First-principles data

molybdenum phosphide (No. 194) by PBEsol → density of states within about 0.2 eV of the Fermi level 0.431 states/eV per atom
HfSSe, 2D form, +3.2% uniaxial strain along the shortest lattice vector, other dimensions fixed by MACE-MPA-0 (machine-learned potential) (remark: without LO-TO splitting) → highest zone-center phonon frequency 281 cm-1
B4N3P (P-6m2) by rev-vdW-DF2 → formation energy -0.31 eV/atom
Sn2Pb2Se3Te (No. 47) by PET-OMat-S (machine-learned potential) → volume 30.3 Å³/atom
YTiFe4 (No. 216) by PBEsol (remark: doubtful) → density 7.174 g/cm³, mean distance to the nearest neighbour 2.583 Å, lattice constant a 6.934 Å, mean distance from the Ti site to its 16 nearest neighbours 2.906 Å
SiGe (R-3m), +3% uniaxial strain along [11-20], other dimensions held by PBE (remark: doubtful: the gap is so narrow that the bands may be crossed or inverted) → calculated smallest direct gap 0.091 eV
SnHfO4 (No. 113) by PBEsol → calculated smallest direct gap 2.552 eV
cooperite (platinum(II) sulfide), biaxially strained by +3% in the (100) plane by MACE-MPA-0 (machine-learned potential) → volume 19.6 Å³/atom; vs measured: unstrained PtS (P42/mmc): volume 18.36 Å³/atom (diffraction)
scandium aluminate (No. 12), biaxially strained by -1.5% in the (001) plane by rigid-ion Morse (force field) → energy relative to the unstrained cell 5.541 meV/atom, mean in-plane stress, positive in tension -5.866 GPa
ordered Na0.4Li0.6F (No. 139), biaxially strained by +3% in the (001) plane by PBEsol → mean electron effective mass 0.77 m_e
InAlP2 (P-4m2), -2% uniaxial strain along [001] by PBEsol → lowest optical phonon at the zone centre (negative if imaginary) 95.38 cm⁻¹
Ba2ZrTiO6 (No. 123), biaxially strained by +1.5% in the (001) plane by rigid-ion Morse (force field) → energy relative to the unstrained cell 6.150 meV/atom, mean in-plane stress, positive in tension 4.620 GPa
hafnium germanate (No. 109) by HSE06 → calculated band gap 3.46 eV
cadmium oxide (No. 136) by HSE06@PBE → calculated band gap 0.99 eV; vs measured: CdO (Fm-3m): optical gap 2.5 eV
In2SeS (P-6m2) by PET-OMAD-S+D3(BJ) (machine-learned potential) (remark: without LO-TO splitting) → highest zone-center phonon frequency 284 cm-1
Mg2SnSiP4 (No. 82) by PBEsol → density 2.915 g/cm³, mean distance to the nearest neighbour 2.356 Å, lattice constant a 5.799 Å, lattice constant c 10.82 Å, mean distance from the P site to its first shell of neighbours 2.250 Å